Simulation summary

Within DD-PBE0, the neutral oxygen vacancy (site 2 of 3) in Li₂MnTeO₆ (No. 5) (30 atoms/cell) is found to have a calculated largest gap near EF of 2.370 eV, a calculated gap between the highest occupied and lowest unoccupied levels of 2.370 eV, a net spin magnetisation per cell of 9 Bohr magnetons and a largest atomic spin magnetic moment of 2.724 Bohr magnetons. Within HSEsol, nitrogen replacing oxygen (next to 3 Ge) in TiGeO₄ (No. 47) (doped with 12.5% nitrogen) is found to have a calculated largest gap near EF of 2.512 eV, a calculated gap between the highest occupied and lowest unoccupied levels of 2.512 eV, a net spin magnetisation per cell of 1 Bohr magnetons and a largest atomic spin magnetic moment of 0.730 Bohr magnetons. The neutral calcium vacancy (12-fold site) in Li₄Ca₃Si₂N₆ (No. 12) (30 atoms/cell) was studied in DSH, where its calculated largest gap near EF equals 2.586 eV, its net spin magnetisation per cell equals 2 Bohr magnetons and its largest atomic spin magnetic moment equals 0.297 Bohr magnetons. When SiC (P63mc) is measured, the band gap is 3.0 eV (6H, 300 K). Within r2SCANh, 6H-silicon carbide (No. 186) is found to have a calculated largest gap near EF of 2.974 eV and a calculated gap between the highest occupied and lowest unoccupied levels of 2.974 eV. Within OFR2, Zn₃Ga₂Si₃N₈ (No. 35) is found to have a calculated largest gap near EF of 0.409 eV and a calculated gap between the highest occupied and lowest unoccupied levels of 0.409 eV. Within PBE0, the neutral chlorine vacancy in Tl₂TiFCl₄ (No. 123) (32 atoms/cell) (remark: doubtful) is found to have a calculated largest gap near EF of 1.160 eV. Within MS0, NbVO₅ (No. 5) is found to have a calculated largest gap near EF of 2.303 eV and a calculated gap between the highest occupied and lowest unoccupied levels of 2.303 eV. Bromine replacing oxygen in O1-nickel dioxide (No. 164) (doped with 16.7% bromine) was studied in PBEsol0 (remark: doubtful), where its calculated largest gap near EF equals 0.744 eV. Zirconium replacing niobium in RbNbAsO₅Cl (No. 129) (1 out of 4) was studied in r2SCAN (remark: doubtful), where its calculated largest gap near EF equals 1.912 eV. The neutral nitrogen vacancy in LiCaN (No. 131) (24 atoms/cell) was studied in HSE06, where its calculated largest gap near EF equals 1.132 eV, its calculated gap between the highest occupied and lowest unoccupied levels equals 0.000 eV and its largest atomic spin magnetic moment equals 0.037 Bohr magnetons. Na₂SiTeO₆ (No. 146) was studied in DD-r2SCANH, where its calculated largest gap near EF equals 7.367 eV and its calculated gap between the highest occupied and lowest unoccupied levels equals 7.367 eV. Within HSE06, InSbGeTe₄ (No. 160) is found to have a calculated largest gap near EF of 0.448 eV and a calculated gap between the highest occupied and lowest unoccupied levels of 0.448 eV. Within HSE06+SOC, Rh substituting for Mg in MgCN2 (R-3m) (1 in 16) is found to have a calculated largest gap near EF of 1.715 eV, a calculated gap between the highest occupied and lowest unoccupied levels of 1.381 eV, a net spin magnetisation per cell of 1.001 Bohr magnetons, a largest atomic spin magnetic moment of 0.702 Bohr magnetons and a largest orbital moment magnitude on any atom of 0.007 Bohr magnetons. Sn substituting for Sb (4-fold site) in Ba3Mg2Cu2Sb4 (P-3m1) (1 in 16) was studied in HSE06, where its calculated largest gap near EF equals 0.550 eV and its calculated gap between the highest occupied and lowest unoccupied levels equals 0.000 eV. Within HSE06, Li substituting for Zn (site 3 of 3) in MgZn3S3Te (Pm) (4.17% Li) is found to have a calculated largest gap near EF of 1.963 eV and a calculated gap between the highest occupied and lowest unoccupied levels of 0.000 eV. Experimentally, ZnS (phase not stated) has a band gap of 3.7 eV (298 K). Within r2SCAN, 15R-zinc sulfide (No. 160) is found to have a calculated largest gap near EF of 2.825 eV and a calculated gap between the highest occupied and lowest unoccupied levels of 2.825 eV. Chlorine replacing sulfur (site 2 of 4) in Sn₂WMoS₈ (No. 187) (doped with 12.5% chlorine) was studied in M08-HX (remark: doubtful: a hybrid seldom loses a moment, so this one has probably kept a false state from its start), where its calculated largest gap near EF equals 0.261 eV, its calculated gap between the highest occupied and lowest unoccupied levels equals 0.000 eV, its net spin magnetisation per cell equals 0.120 Bohr magnetons and its largest atomic spin magnetic moment equals 0.124 Bohr magnetons. Sb substituting for Pb (site 2 of 4) in Pb4Cd2SnTe7 (Cm) (1 in 12) was studied in HSE06, where its calculated largest gap near EF equals 0.380 eV and its calculated gap between the highest occupied and lowest unoccupied levels equals 0.000 eV. Mg4Zn4S5Te3 (P3m1) was studied in HSE06, where its calculated largest gap near EF equals 1.044 eV and its calculated gap between the highest occupied and lowest unoccupied levels equals 1.044 eV. Fr₂MoOCl₅ (No. 107) was studied in HSE06+SOC, where its calculated largest gap near EF equals 2.709 eV, its calculated gap between the highest occupied and lowest unoccupied levels equals 2.709 eV, its largest atomic spin magnetic moment equals 0.903 Bohr magnetons and its largest orbital moment magnitude on any atom equals 0.043 Bohr magnetons. Germanium replacing silicon (site 4 of 4) in PtSi₄P₄ (No. 1) (1 out of 16) was studied in HSE06 (remark: doubtful: the cell isn't fully relaxed), where its calculated largest gap near EF equals 0.389 eV and its calculated gap between the highest occupied and lowest unoccupied levels equals 0.389 eV. The neutral tellurium vacancy (site 2 of 2) in Pb₃SSeTe (No. 156) (36 atoms/cell) was studied in N12-SX, where its calculated largest gap near EF equals 0.814 eV and its calculated gap between the highest occupied and lowest unoccupied levels equals 0.814 eV. The neutral selenium vacancy (next to 2 Mo and 1 W) in WMo₃S₄Se₄ (No. 25) (24 atoms/cell) was studied in HSE06, where its calculated largest gap near EF equals 0.674 eV and its calculated gap between the highest occupied and lowest unoccupied levels equals 0.674 eV. The neutral hafnium vacancy (site 1 of 3) in Hf₃S₂Se₂Te₂ (No. 5) (27 atoms/cell) was studied in HSE06+D3(BJ) (remark: doubtful: the cell, or its vacuum, may be too small for this result), where its calculated largest gap near EF equals 1.002 eV and its calculated gap between the highest occupied and lowest unoccupied levels equals 0.000 eV. A neutral interstitial oxygen atom in double perovskite Cs₂NaSbCl₆ (30 atoms/cell) was studied in DSH, where its calculated largest gap near EF equals 5.306 eV and its calculated gap between the highest occupied and lowest unoccupied levels equals 5.306 eV. Within M08-SO, Sb substituting for S in Rb2Zn3S4 (Ibam) (1 in 16) (remark: doubtful) is found to have a calculated largest gap near EF of 3.601 eV. Bromine replacing oxygen (next to 2 Ba and 4 Sr) in ordered Ba₀.₂₅Sr₀.₇₅O (No. 221) (1 out of 16) was studied in HSE06, where its calculated largest gap near EF equals 3.703 eV and its calculated gap between the highest occupied and lowest unoccupied levels equals 0.000 eV. K substituting for Rb in Rb2NaHoF6 (Fm-3m) (1 in 6) was studied in HSE06 (remark: doubtful), where its calculated largest gap near EF equals 7.321 eV and its calculated gap between the highest occupied and lowest unoccupied levels equals 7.321 eV. Experiment gives undoped Mg3N2 (Ia-3) a band gap of 2.8 eV. Fluorine replacing nitrogen (site 1 of 2) in anti-bixbyite magnesium nitride (1 out of 16) was studied in HSE06, where its calculated largest gap near EF equals 1.436 eV and its calculated gap between the highest occupied and lowest unoccupied levels equals 1.436 eV. Gold replacing tantalum in nickel tantalate (NiTa₂O₆) (No. 136) (1 out of 8) was studied in HSE06, where its calculated largest gap near EF equals 2.373 eV, its calculated gap between the highest occupied and lowest unoccupied levels equals 2.373 eV, its net spin magnetisation per cell equals 8 Bohr magnetons and its largest atomic spin magnetic moment equals 1.756 Bohr magnetons. Within HSE06, the neutral tin self-interstitial in Rb₄Zn₂PbSn (No. 38) (32 atoms/cell) is found to have a calculated largest gap near EF of 0.623 eV and a calculated gap between the highest occupied and lowest unoccupied levels of 0.623 eV. Within HSE06, neutral antisite selenium on the sulfur sublattice in ZnIn₂SSe₃ (No. 1) (35 atoms/cell) is found to have a calculated largest gap near EF of 2.033 eV and a calculated gap between the highest occupied and lowest unoccupied levels of 2.033 eV.